Calculated properties

MgO [Fm-3m], gap: G0W0, wavelength: 589, thickness: 500
functional: an independent-particle absorption spectrum (r²SCAN, shifted to G0W0's gap)
theoretical energy of the absorption threshold above the fundamental gap: 0.00 eV
refractive index at 589 nm: 1.64
refractive-index anisotropy at 589 nm: 0.000
experiment: refractive index = 1.66 (at 4300 nm, 298 K)

RbLuO2 [R-3m], gap: HSE06, wavelength: 589, thickness: 500
functional: an independent-particle absorption spectrum (r²SCAN, shifted to HSE06's gap)
theoretical energy of the absorption threshold above the fundamental gap: 0.13 eV
refractive index at 589 nm: 1.89
refractive-index anisotropy at 589 nm: 0.061

MnB2O4 [P2_1/c], gap: HSE06, wavelength: 589, thickness: 500
functional: an independent-particle absorption spectrum (r²SCAN+U, shifted to HSE06's gap)
theoretical energy of the absorption threshold above the fundamental gap: 0.24 eV
refractive index at 589 nm: 1.77
refractive-index anisotropy at 589 nm: 0.021

zircon-type ScVO4, gap: G0W0, wavelength: 589, thickness: 500
functional: an independent-particle absorption spectrum (r²SCAN, shifted to G0W0's gap)
theoretical energy of the absorption threshold above the fundamental gap: 0.49 eV
refractive index at 589 nm: 2.16
refractive-index anisotropy at 589 nm: 0.169

HgZn2Te3 [Cc], gap: HSE06, wavelength: 589, thickness: 500
functional: an independent-particle absorption spectrum (r²SCAN+rVV10, shifted to HSE06's gap)
theoretical energy of the absorption threshold above the fundamental gap: 0.05 eV
refractive index at 589 nm: 3.36
refractive-index anisotropy at 589 nm: 0.068

Si6O11(C4H10N2)(OH)2 [C2/c], gap: HSE06, wavelength: 589, thickness: 500
functional: an independent-particle absorption spectrum (r²SCAN, shifted to HSE06's gap)
theoretical energy of the absorption threshold above the fundamental gap: 1.27 eV
refractive index at 589 nm: 1.48
refractive-index anisotropy at 589 nm: 0.011

TlInS2-III [P63/mmc], gap: HSE06, wavelength: 589, thickness: 500
functional: an independent-particle absorption spectrum (r²SCAN+rVV10, shifted to HSE06's gap)
theoretical energy of the absorption threshold above the fundamental gap: 1.23 eV
refractive index at 589 nm: 3.38
refractive-index anisotropy at 589 nm: 0.575
experiment: TlInS2 (C2/c): refractive index = 2.58 (at 1100 nm, in the basal plane, 300 K, reflection and transmission)

HfSnO4 [Cmmm], gap: G0W0, wavelength: 589, thickness: 500
functional: an independent-particle absorption spectrum (r²SCAN, shifted to G0W0's gap)
theoretical energy of the absorption threshold above the fundamental gap: 0.64 eV
refractive index at 589 nm: 1.96
refractive-index anisotropy at 589 nm: 0.103

BaCuSeF [P4/nmm], gap: HSE06, wavelength: 589, thickness: 500
functional: an independent-particle absorption spectrum (r²SCAN, shifted to HSE06's gap)
theoretical energy of the absorption threshold above the fundamental gap: 0.28 eV
refractive index at 589 nm: 2.45
refractive-index anisotropy at 589 nm: 0.214